First-principles data

| Crystal | Space group | System | experiment | Functional | Remark | Result |
|---|---|---|---|---|---|---|
| α-sodium iridate | - | - | - | PBEsol | - | atomic volume 11 Å³ per atom |
| MoWO6 | P4mm | -2.4% biaxial strain in the (001) plane | - | r2SCAN | - | computed energy band gap 0.3 eV |
| AlIn3O6 | R3 | - | - | rev-vdW-DF2 | - | atomic volume 12 Å³ per atom |
| WVS4 | P-3m1 | - | - | PBE+D3(BJ) | - | formation energy from the elements -1.0 eV/atom |
| O6Sn2TiZr | Amm2 | -1.5% biaxial strain in the (001) plane | - | SevenNet-0 (machine-learned potential) | - | atomic volume 14 Å³ per atom |
| Hf2TaNbC4 | C2/m | -3% biaxial strain in the (001) plane | - | r2SCAN | - | atomic volume 11 Å³ per atom |
| FeO6OsSr2 | P4/mmm | - | - | PET-OMat-S (machine-learned potential) | - | lowest optical phonon frequency at Γ (imaginary shown as negative) -85.88 1/cm |
| NbS8VW2 | Pmm2 | +2% uniaxial strain along [100], other dimensions held | - | PBE+D3(BJ) | - | mean nearest-neighbor separation 2.395 Å; smallest first-neighbour distance of vanadium 2.364 Å; maximum distance from V to its first-shell neighbors 2.378 Å |
| cotunnite-type barium chloride | - | +0.75% biaxial strain in the (100) plane | unstrained BaCl2 (Pnma): volume 29.24 Å³/atom (diffraction) | PET-OMat-S (machine-learned potential) | - | atomic volume 31 Å³ per atom |
| rocksalt lead sulfide | - | - | a = 5.936 Å (galena), density 7.5 g/cm³ (cubic) | r2SCAN | - | a-axis lattice constant 5.975 Å; crystallographic density Dx 7.451 g/cm^3; mean nearest-neighbor separation 2.987 Å; smallest first-neighbour distance of lead 2.987 Å; maximum distance from Pb to its first-shell neighbors 2.987 Å |
| Zr2TiNbC2Si2 | Pmm2 | +0.8% biaxial strain in the (010) plane | - | PBE | - | mean density of states in a window of roughly ±0.2 eV centred on EF 0.530 states/eV per atom |
| In2GaAs3 | P3m1 | on the lattice of In2GaP3 | - | PBEsol | doubtful: the gap is so narrow that the bands may be crossed or inverted | computed direct band gap 0.115 eV |
| Cd2SeTe | P-4m2 | - | - | optB88-vdW | - | lowest optical phonon frequency at Γ (imaginary shown as negative) 24.78 1/cm |
| Lu3Ni4Sb4Y | P-43m | at 3 GPa | - | MACE-MPA-0 (machine-learned potential) | without LO-TO splitting | highest optical phonon frequency at Γ 220 1/cm |
| AlAsGaSb | R3m | +2% uniaxial strain along [0001], other dimensions held | - | HSE06@PBE | - | computed energy band gap 0.9 eV |
| zincblende cadmium selenide | - | +3% uniaxial strain along [001] | unstrained CdSe (P63mc): volume 28.05 Å³/atom (diffraction) | revPBE+D3(BJ) | - | atomic volume 28 Å³ per atom |
| GaBNSb | Pmn21 | - | - | PBEsol | without LO-TO splitting | highest optical phonon frequency at Γ 908 1/cm |
| iron (Fe) | Im-3m | - | C12 140 GPa (α, 298 K), C44 112 GPa (bcc, single crystal, 298 K), ordered moment 2.2 μB (for Fe, polarized neutron diffraction) | LDA | - | C12 195.2 GPa; C44 152.9 GPa; maximum site-projected spin moment 1.945 Bohr magnetons |
| CSnTiV | P3m1 | on the lattice of GaVCSn | - | revPBE | - | mean density of states in a window of roughly ±0.2 eV centred on EF 0.904 states/eV per atom; mean Fermi speed 1.903 10⁵ m/s |
| Na6MnSi3P | P63mc | - | - | PBE | - | atomic volume 24 Å³ per atom |
| AlCuOSe | R3m | - | - | SevenNet-0 (machine-learned potential) | doubtful: it relaxed to a cell whose proportions differ from the given one's by over 8% | lowest optical phonon frequency at Γ (imaginary shown as negative) 53.67 1/cm |
| CSi2 | Imm2 | - | - | r2SCAN | - | atomic volume 13 Å³ per atom |
| Hf2N3V | I4/mmm | - | - | PBE | doubtful | mean density of states in a window of roughly ±0.2 eV centred on EF 0.442 states/eV per atom |
| CuInSn | Cm | - | - | PBE+D3(BJ)+SOC | - | mean density of states in a window of roughly ±0.2 eV centred on EF 0.342 states/eV per atom; mean Fermi speed 10.97 10⁵ m/s |